First-principles data

r2SCAN run on Cr₂B₃ (Cmcm, #63), -1% uniaxial strain along [010] finished: length of lattice vector a = 2.921 angstrom, lattice parameter b = 17.93 angstrom, lattice parameter c = 2.942 angstrom, density ρ = 5.881 g cm⁻³, nearest-neighbor distance averaged over all atoms = 1.901 angstrom, distance from boron to the closest atom in its first coordination shell = 1.696 angstrom; vs experiment: Cr2B3 (Cmcm): a = 3.026, b = 18.115, c = 2.954 Å (diffraction, on the paper's own axes); unstrained Cr2B3 (orthorhombic, Cmcm): density 5.6 g/cm³
r2SCAN run on Au₈Ag₃ (C2/m, #12), +1.5% biaxial strain in the (001) plane finished: length of lattice vector a = 9.379 angstrom, lattice parameter b = 4.160 angstrom, lattice parameter c = 10.22 angstrom, density ρ = 16.31 g cm⁻³, nearest-neighbor distance averaged over all atoms = 2.880 angstrom, distance from silver to the closest atom in its first coordination shell = 2.880 angstrom